Calculated properties

Crystal & Space group & System & Functional & Remark & Result & measured \\
\hline
alpha-lithium oxide & - & - & B3LYP & - & compression modulus 87 GPa & bulk modulus 82 GPa (300 K, from elastic constants by inelastic neutron scattering) \\
face-centered cubic gold & - & - & DFT (PBEsol) & - & mean atomic volume 17.0 Å³/atom & volume 16.96 Å³/atom (diffraction) \\
Na3WO4Cl & P4/nmm & at the r2SCAN geometry & r2SCAN0 & - & theoretical energy gap 7.36 eV & - \\
K3Mo10O30 & C2/m & - & B3LYP & - & Debye characteristic temperature 350 K & K0.30MoO3 (alloy, C2/m): Debye temperature 320 K (calorimetric, low-temperature specific heat) \\
Hg3AsS4Br & P6_3mc & - & HSE06, corrected for spin-orbit coupling & - & E_f -0.30 eV/atom & - \\
spinel-type potassium tetracyanomercurate & - & - & BEEF-vdW & - & compression modulus 16 GPa & - \\
K2CrO4 & Pnma & - & rev-vdW-DF2 & without LO-TO splitting & highest phonon wavenumber at q = 0 (without LO–TO splitting) 947 1/cm & - \\
monoclinic Sr2CaWO6 & - & - & DFT (PBEsol) & - & lattice parameter a 5.723 Å; b 5.861 Å; unit cell dimension c 9.971 Å; β 125.18 ° & a = 5.77, b = 5.854 Å (powder X-ray diffraction, on the paper's own axes) \\
chalcopyrite zinc germanium phosphide & I-42d & - & rev-vdW-DF2 & - & lattice parameter a 5.472 Å; unit cell dimension c 10.786 Å & a = 5.46, c = 10.76 Å (chalcopyrite) \\
orthorhombic PdS2 & Pbca & - & r2SCAN0 & - & theoretical lowest direct bandgap 2.98 eV & - \\
PrNi5 & P6/mmm & - & vdW-DF2 & 4f moments left out & Ni spin magnetic moment ms 0.37 μB & - \\
pentavanadium trisilicide & I4/mcm & - & AM05 & - & net magnetic moment μ 0.00 μB per atom & - \\
chalcopyrite silver aluminium sulfide & - & - & vdW-DF-cx & - & theoretical lowest direct bandgap 1.90 eV & band gap 3.19 eV (single crystal, 300 K, thermoreflectance) \\
SrHI3O9 & P2_1/c & - & HSE06+D3 & - & mean atomic volume 14.4 Å³/atom & - \\
ThCr2Si2-type LaPd2As2 & - & - & BEEF-vdW & - & speed of sound for longitudinal waves 4.17 km/s; transverse sound velocity 2.06 km/s; Debye characteristic temperature 252 K & Debye temperature 261 K (ThCr2Si2 type, collapsed tetragonal, calorimetric) \\
BaV2O6·H2O & P2_12_12_1 & - & optB88-vdW & - & E_f -2.42 eV/atom & - \\